Task: estimate the DFT-r2SCAN result for LiBaSb in P63/mmc.
Answer: formation energy -1.15 eV per atom

Task: estimate the Boltzmann equation in PET-MAD, on a structure that the potential relaxed and DFT didn't result for copper indium diselenide in #115 (temperature: 300).
Answer: share of the lattice thermal conductivity that is tunnelling between modes at 300 K by the Boltzmann equation in a learned potential 1.19 %, share of the heat-carrying phonons' scattering that is by four-phonon collisions at 300 K by the Boltzmann equation in a learned potential 21.7 %, free path beyond which half of the heat is carried at 300 K by the Boltzmann equation in a learned potential 167.9 nm, lattice thermal conductivity along a at 300 K by the Boltzmann equation in a learned potential 7.50 W/(m K), lattice thermal conductivity along b at 300 K by the Boltzmann equation in a learned potential 7.50 W/(m K) and lattice thermal conductivity along c at 300 K by the Boltzmann equation in a learned potential 6.24 W/(m K)
As measured, CuInSe2 (I-42d) has a thermal conductivity of 5 W/(m K) (polycrystal, 295 K, less the electrons' part, laser flash) and a thermal conductivity of 3.7 W/(m K) (298 K).

Q: What does DFT-PBEsol give for TiNb$_{2}$C$_{3}$ in #164?
A: The resistivity at 300 K is 17.5 μΩ cm.

Q: What does DFT-HSE06 give for Cs$_{2}$Te$_{2}$ in #55?
A: The computed band gap is 1.80 eV.

Q: What does DFT-r2SCAN give for the (010) face of monoclinic SrBiO$_{3}$?
A: The ionization potential is 5.20 eV.

Task: estimate the Ziman's formula (on r²SCAN's electron-phonon coupling, with PBEsol's spin-orbit correction) result for Y3Te2Se2 in C2/m.
Answer: rise of the phonon-limited resistivity with temperature at 300 K in r2SCAN, with any correction for spin-orbit coupling 0.353 % per K

Q: What does DFT-r2SCAN give for the (10-10) surface of Al(IO3)3 in P63?
A: The surface energy is 0.49 J/m².

Q: What does DD-r²SCANH with spin-orbit coupling give for TaSbO$_{4}$ in #52?
A: The excess of the least direct gap over the band gap by DD-r2SCANH is 0.00 eV.

Task: estimate the isotropic Eliashberg theory in r²SCAN result for CaIrSn in Pnma.
Answer: superconducting temperature by isotropic Eliashberg theory in r2SCAN 0.2 K

Task: estimate the r²SCAN+U result for CdNi$_{2}$TeO$_{6}$ in #146.
Answer: density 6.66 g/cm³ and energy above competing phases 8 meV/atom

Task: estimate the DFT-r2SCAN result for perovskite calcium hafnium sulfide.
Answer: density 4.78 g/cm³, energy above competing phases 30 meV/atom and cohesive energy 5.50 eV/atom

Task: estimate the DFT-r2SCAN result for AlNb$_{3}$N$_{4}$ in #221.
Answer: mean ε2 of the transitions between bands from 800 to 2500 nm 34.0, mean absorption of a small sphere in water from 700 to 1350 nm 0.87 μm² per μm³ and mean absorption of a small sphere in water from 400 to 700 nm 39.3 μm² per μm³

Task: estimate the DFT-r2SCAN result for the (103) surface of Rh5Pt2 in I4/mmm.
Answer: surface energy 2.27 J/m²

Q: What does DFT-r2SCAN give for sodium dimolybdate in #64?
A: The free path beyond which half of the heat is carried at 300 K by the Boltzmann equation in r2SCAN is 8.0 nm and the share of the heat-carrying phonons' scattering that is by four-phonon collisions at 300 K by the Boltzmann equation in r2SCAN is 14.1 %.

Q: What does r²SCAN+U give for Fe$_{6}$Ti$_{4}$O$_{15}$ in #2?
A: The shear modulus is 66 GPa and the Young's modulus is 177 GPa.

Q: What does Boltzmann equation in r²SCAN+U give for CeNi(BO$_{3}$)$_{2}$ in #148 (remark: without scattering by spins)?
A: The ratio of the best direction's lattice thermal conductivity to the worst's at 300 K by the Boltzmann equation in r2SCAN+U is 1.07, the lattice thermal conductivity in its worst direction at 300 K by the Boltzmann equation in r2SCAN+U is 5.20 W/(m K) and the mean lattice thermal conductivity at 300 K by the Boltzmann equation in r2SCAN+U is 5.46 W/(m K).